Calculations on SiP (silicon phosphide) (No. 166) with HSE06+D3(BJ) yield a calculated minimum direct energy gap of 2.741 eV. In experiments on SiP (Cmc21), the band gap is 1.71 eV. Calculations on Sn₄Rh₄CaSr (No. 65) with LDA (remark: doubtful: it includes the strain energy of another functional's geometry) yield a ΔHf of -0.60 eV/atom. Calculations on CuSiO3 (Pmma) (+3% uniaxial strain along [010]) with PET-OMat-S+D3(BJ) (machine-learned potential) (remark: not the ground state) yield a volume of 11.7 Å³/atom. In experiments on unstrained CuSiO3 (R-3), the volume is 15.50 Å³/atom (diffraction). Calculations on BaV₂O₆ (barium metavanadate) (No. 21) with HSE yield a calculated bandgap energy of 4.51 eV. Calculations on ZrSn3S7Se (P3m1) with rVV10 (remark: without LO-TO splitting) yield a maximum zone-center phonon frequency (no LO-TO splitting) of 328 cm⁻¹. With PET-MAD-S 1.6 (machine-learned potential), we obtain for K₂RbH₂F (No. 139) (+1.5% (001) biaxial strain) a strain energy Es of 1.511 meV/atom and an average in-plane normal stress (+ tensile, − compressive) of 0.700 GPa. With GGA-PBEsol, we obtain for ThCs₂Cl₄I₂ (No. 12) a bulk modulus B0 of 10 GPa. With r2SCAN+rVV10, we obtain for TiW2 (I4/mmm) a ΔHf of -0.03 eV/atom. Calculations on Fe₂RuOsP₈ (No. 12) (+2% uniaxial strain parallel to [001]) with r²SCAN yield a lowest optical phonon frequency at Γ (imaginary shown as negative) of 123.7 cm⁻¹. With SCAN0, we obtain for Zn₅Hg₃S₅Se₃ (No. 156) (-2.4% (0001) biaxial strain) a calculated bandgap energy of 1.21 eV. Calculations on SnLaRbBr₆ (No. 149) with GGA-PBEsol yield a volume of 40.7 Å³/atom. Calculations on Pt₃Nb (No. 139) with HSE yield an average DOS within approximately ±0.2 eV of the Fermi level of 0.342 states/eV per atom and an average band velocity magnitude at EF of 6.221 10⁵ m/s. With r2SCAN+D4, we obtain for Ba2Lu2O5 (P4/mmm) an electron effective mass m* of 0.68 m₀. Calculations on MoSi2-type AlAu₂ (+1% (110) biaxial strain) with GGA-PBEsol yield a lowest optical phonon frequency at Γ (imaginary shown as negative) of 80.75 cm⁻¹. Calculations on WNiF₆ (No. 148) with rVV10 (remark: doubtful: it includes the strain energy of another functional's geometry) yield a ΔHf of -2.26 eV/atom. Calculations on Re₃HfS₆Te₂ (No. 156) with rVV10 yield an average DOS within approximately ±0.4 eV of the Fermi level of 0.766 states/eV per atom, a Voigt–Reuss–Hill shear modulus of 12.45 GPa, a Hill-averaged Young's modulus of 34.02 GPa, a C11 of 69.30 GPa, a C12 of 48.20 GPa and a C13 of 24.90 GPa.